First-principles data

SevenNet-0 (machine-learned potential) gives KPb2 (Fd-3m) a Hill shear modulus of 8.65 GPa, an E_VRH of 22.87 GPa, an elastic tensor component C11 of 30.92 GPa, an elastic tensor component C12 of 16.52 GPa, an elastic tensor component C44 of 9.78 GPa and a Poisson's ratio (Hill) of 0.321.

DFT-PBEsol predicts that CdP₄ (P2₁/c) has a Hill shear modulus of 29.73 GPa, an E_VRH of 77.37 GPa, a Poisson's ratio (Hill) of 0.301, an aggregate compressional wave velocity V_P of 5.170 km s⁻¹ and a polycrystalline shear wave velocity of 2.757 km s⁻¹.

CHGNet 0.3.0 (machine-learned potential) gives wurtzite InAs (P6₃mc) a Hill shear modulus of 5.17 GPa, an E_VRH of 14.74 GPa, an elastic tensor component C11 of 40.58 GPa, an elastic tensor component C12 of 29.83 GPa, an elastic tensor component C13 of 27.11 GPa and an elastic tensor component C33 of 45.66 GPa. When InAs (F-43m) is measured, the shear modulus is 28 GPa and the Young's modulus is 74 GPa.

GFN1-xTB (tight binding) predicts that fcc Ir (Fm-3m) has a Hill shear modulus of 107.4 GPa, an E_VRH of 276.0 GPa, an elastic tensor component C11 of 351.4 GPa, an elastic tensor component C12 of 144.6 GPa and an elastic tensor component C44 of 110.2 GPa. In the lab, Ir (Fm-3m) shows a shear modulus of 210 GPa (fcc, 298 K, annealed), a Young's modulus of 515 GPa (fcc), a C11 of 580 GPa (single crystal, 300 K), a C12 of 252 GPa (0 K) and a C44 of 262 GPa (fcc).

PET-MAD-S 1.6 (machine-learned potential) gives In5P2As3 (Imm2) a Hill shear modulus of 26.37 GPa, an E_VRH of 68.88 GPa, a Poisson's ratio (Hill) of 0.306, an empirically estimated Vickers hardness of 3.982 GPa, an aggregate compressional wave velocity V_P of 4.244 km s⁻¹ and a polycrystalline shear wave velocity of 2.244 km s⁻¹.

DFT-PBE gives rocksalt SnS a Hill shear modulus of 31.50 GPa, an E_VRH of 79.35 GPa, an elastic tensor component C11 of 133.0 GPa, an elastic tensor component C12 of 16.04 GPa, an elastic tensor component C44 of 20.26 GPa and a Poisson's ratio (Hill) of 0.260. As measured, SnS (Pnma) has a shear modulus of 23.11 GPa (polycrystal, 97% dense, ultrasonic speeds), a Young's modulus of 39.6 GPa (ultrasonic pulse echo) and a Poisson's ratio of 0.37 (ultrasonic pulse echo).

MACE-MPA-0 (machine-learned potential) gives Ca₅OS₄ (I4/mmm) a Hill shear modulus of 39.47 GPa, an E_VRH of 96.16 GPa, an elastic tensor component C11 of 106.1 GPa, an elastic tensor component C12 of 38.52 GPa, an elastic tensor component C13 of 23.41 GPa and an elastic tensor component C33 of 129.3 GPa.

PET-OMat-S (machine-learned potential) predicts that VTaTiC₃ (P3m1) has a Hill shear modulus of 185.4 GPa, an E_VRH of 454.1 GPa, an elastic tensor component C11 of 517.4 GPa, an elastic tensor component C12 of 152.8 GPa, an elastic tensor component C13 of 163.3 GPa and an elastic tensor component C33 of 483.0 GPa.

GFN1-xTB (tight binding) predicts that ordered GaP₀.₇₅Sb₀.₂₅ (Amm2) has a Hill shear modulus of 33.18 GPa, an E_VRH of 85.16 GPa, a Poisson's ratio (Hill) of 0.283, an empirically estimated Vickers hardness of 5.011 GPa, an aggregate compressional wave velocity V_P of 5.061 km s⁻¹ and a polycrystalline shear wave velocity of 2.784 km s⁻¹.

DFT-PBE gives InP (P6₃mc) (with the lattice vectors of InAs) (remark: doubtful) a Hill shear modulus of 26.52 GPa, an E_VRH of 62.85 GPa, an elastic tensor component C11 of 71.57 GPa, an elastic tensor component C12 of 19.28 GPa, an elastic tensor component C13 of 8.86 GPa and an elastic tensor component C33 of 82.22 GPa. As measured, unstrained InP (F-43m) has a shear modulus of 33 GPa and a Young's modulus of 89 GPa.

PET-OMat-S (machine-learned potential) gives TaTiMoP₃ (P3m1) a Hill shear modulus of 109.2 GPa, an E_VRH of 270.8 GPa, an elastic tensor component C11 of 251.8 GPa, an elastic tensor component C12 of 94.44 GPa, an elastic tensor component C13 of 132.7 GPa and an elastic tensor component C33 of 388.3 GPa.

SevenNet-0 (machine-learned potential) predicts that TlGaBi2 (P4/mmm) (on the lattice of TlInBi2) has a Hill shear modulus of 3.34 GPa, an E_VRH of 9.63 GPa, an elastic tensor component C11 of 34.35 GPa, an elastic tensor component C12 of 30.43 GPa, an elastic tensor component C13 of 23.95 GPa and an elastic tensor component C33 of 29.29 GPa.

Tersoff (force field) gives lonsdaleite Si a Hill shear modulus of 51.96 GPa, an E_VRH of 132.4 GPa, an elastic tensor component C11 of 172.3 GPa, an elastic tensor component C12 of 69.27 GPa, an elastic tensor component C13 of 51.80 GPa and an elastic tensor component C33 of 189.8 GPa. When Si (Fd-3m) is measured, the Young's modulus is 179 GPa (single crystal, 298 K, whisker). When Si (diamond cubic, Fd-3m) is measured, the shear modulus is 63.7 GPa (300 K, square root of c44(c11-c12)/2 from single-crystal constants).

EAM (force field) predicts that CoPtCu₂ (P2/m) has a Hill shear modulus of 54.23 GPa, an E_VRH of 147.2 GPa, a Poisson's ratio (Hill) of 0.357, an aggregate compressional wave velocity V_P of 4.276 km s⁻¹, a polycrystalline shear wave velocity of 2.016 km s⁻¹ and a Debye temperature Θ_D from the average sound velocity of 296.2 K.

MACE-MPA-0 (machine-learned potential) gives In2GaAlSe6 (P-6m2) a Hill shear modulus of 13.58 GPa, an E_VRH of 37.76 GPa, an elastic tensor component C11 of 77.78 GPa, an elastic tensor component C12 of 68.36 GPa, an elastic tensor component C13 of 32.43 GPa and an elastic tensor component C33 of 97.71 GPa.

revTPSS gives cubic perovskite CsCaBr₃ (Pm3̄m) a Hill shear modulus of 11.52 GPa, an E_VRH of 29.00 GPa, an elastic tensor component C11 of 45.30 GPa, an elastic tensor component C12 of 7.40 GPa and an elastic tensor component C44 of 8.16 GPa.

PBEsol+U predicts that TaSbO₅ (Amm2) has a Hill shear modulus of 55.93 GPa, an E_VRH of 152.2 GPa, an ω_max(Γ) of the simulation cell of 973.8 cm^-1, a Poisson's ratio (Hill) of 0.360, an aggregate compressional wave velocity V_P of 6.310 km s⁻¹ and a polycrystalline shear wave velocity of 2.948 km s⁻¹.

PET-OMat-S (machine-learned potential) predicts that In₂GaSb₃ (Imm2) (with the lattice vectors of In₂AlSb₃) has a Hill shear modulus of 19.37 GPa, an E_VRH of 49.59 GPa, a Poisson's ratio (Hill) of 0.280, an aggregate compressional wave velocity V_P of 3.437 km s⁻¹, a polycrystalline shear wave velocity of 1.899 km s⁻¹ and a Debye temperature Θ_D from the average sound velocity of 194.0 K.

MACE-MPA-0 (machine-learned potential) gives Ba₂NbPbO₆ (P4/mmm) a Hill shear modulus of 55.64 GPa, an E_VRH of 142.8 GPa, an elastic tensor component C11 of 220.8 GPa, an elastic tensor component C12 of 63.89 GPa, an elastic tensor component C13 of 58.65 GPa and an elastic tensor component C33 of 186.8 GPa.

SevenNet-0 (machine-learned potential) predicts that Li6ZnCl8 (Fm-3m) has a Hill shear modulus of 17.81 GPa, an E_VRH of 45.22 GPa, an elastic tensor component C11 of 51.04 GPa, an elastic tensor component C12 of 23.57 GPa, an elastic tensor component C44 of 21.19 GPa and a Poisson's ratio (Hill) of 0.270.

MACE-MPA-0 (machine-learned potential) gives RuIr3GeSi3 (R3) a Hill shear modulus of 101.8 GPa, an E_VRH of 274.0 GPa, an elastic tensor component C11 of 453.1 GPa, an elastic tensor component C12 of 228.3 GPa, an elastic tensor component C13 of 219.7 GPa and an elastic tensor component C33 of 430.5 GPa.

MACE-MPA-0 (machine-learned potential) gives Ba₂RuTaO₆ (Fm3̄m) a Hill shear modulus of 69.13 GPa, an E_VRH of 181.6 GPa, an elastic tensor component C11 of 254.5 GPa, an elastic tensor component C12 of 116.5 GPa, an elastic tensor component C44 of 69.19 GPa and a Poisson's ratio (Hill) of 0.314.

rigid-ion Morse (force field) predicts that LiNbO3-type MgSiO₃ has a Hill shear modulus of 93.33 GPa, an E_VRH of 243.6 GPa, an elastic tensor component C11 of 423.2 GPa, an elastic tensor component C12 of 174.7 GPa, an elastic tensor component C13 of 97.58 GPa and an elastic tensor component C33 of 323.9 GPa. Measurements on MgSiO3 (perovskite, Pnma) find a shear modulus of 184 GPa (isotropic aggregate value). Measurements on MgSiO3 (phase not stated) find a Young's modulus of 90 GPa (ceramic).

PET-OMAD-S (machine-learned potential) predicts that MoTiN₂ (P4/mmm) has a Hill shear modulus of 116.1 GPa, an E_VRH of 308.4 GPa, an elastic tensor component C11 of 438.4 GPa, an elastic tensor component C12 of 309.6 GPa, an elastic tensor component C13 of 146.3 GPa and an elastic tensor component C33 of 611.3 GPa.

PET-OMat-S (machine-learned potential) gives Ni₃Ga₄ (C2/m) a Hill shear modulus of 31.54 GPa and an E_VRH of 85.61 GPa.

PET-OMAD-S (machine-learned potential) predicts that K2Ca2AsSb (P4mm) has a Hill shear modulus of 10.01 GPa, an E_VRH of 25.76 GPa, an elastic tensor component C11 of 39.63 GPa, an elastic tensor component C12 of 4.60 GPa, an elastic tensor component C13 of 14.98 GPa and an elastic tensor component C33 of 32.63 GPa.

PET-OMat-S (machine-learned potential) gives Hg2SSe (P3m1) a Hill shear modulus of 15.45 GPa, an E_VRH of 41.50 GPa, an elastic tensor component C11 of 65.52 GPa, an elastic tensor component C12 of 36.77 GPa, an elastic tensor component C13 of 29.07 GPa and an elastic tensor component C33 of 76.36 GPa.

PET-OMat-S (machine-learned potential) gives Sr₂MnCoO₆ (P4/mmm) a Hill shear modulus of 69.26 GPa, an E_VRH of 174.7 GPa, an elastic tensor component C11 of 191.4 GPa, an elastic tensor component C12 of 90.74 GPa, an elastic tensor component C13 of 89.61 GPa and an elastic tensor component C33 of 175.8 GPa.

DFT-PBEsol predicts that RbF (F4̄3m) has a Hill shear modulus of 3.01 GPa, an E_VRH of 8.59 GPa, a ΔE relative to the B1 phase of 88.28 meV/atom and a Poisson's ratio (Hill) of 0.427. As measured, RbF (Fm-3m) has a shear modulus of 12.7 GPa. As measured, RbF (NaCl structure, Fm-3m) has a Young's modulus of 33.35 GPa (polycrystal, 298 K, Voigt-Reuss-Hill average of single-crystal constants, from single-crystal elastic constants). As measured, RbF (rock salt, Fm-3m) has a Poisson's ratio of 0.303 (single crystal, 300 K, Hill average from single-crystal constants, ultrasonic pulse).

DFT-PBEsol predicts that InAl₂As₃ (P3m1) (with the lattice vectors of GaAl₂As₃) has a Hill shear modulus of 33.56 GPa, an E_VRH of 89.52 GPa, an elastic tensor component C11 of 142.1 GPa, an elastic tensor component C12 of 67.09 GPa and an elastic tensor component C13 of 59.09 GPa.

PBEsol+D3(BJ) gives Cd2AsI (P3m1) (remark: doubtful) a Hill shear modulus of 4.46 GPa, an E_VRH of 12.78 GPa, an elastic tensor component C11 of 62.96 GPa, an elastic tensor component C12 of 49.31 GPa, an elastic tensor component C13 of 9.98 GPa and an elastic tensor component C33 of 41.88 GPa.

PET-OMat-S+D3(BJ) (machine-learned potential) gives Al3Se2S (Cm) a Hill shear modulus of 17.47 GPa, an E_VRH of 43.77 GPa and a Poisson's ratio (Hill) of 0.253.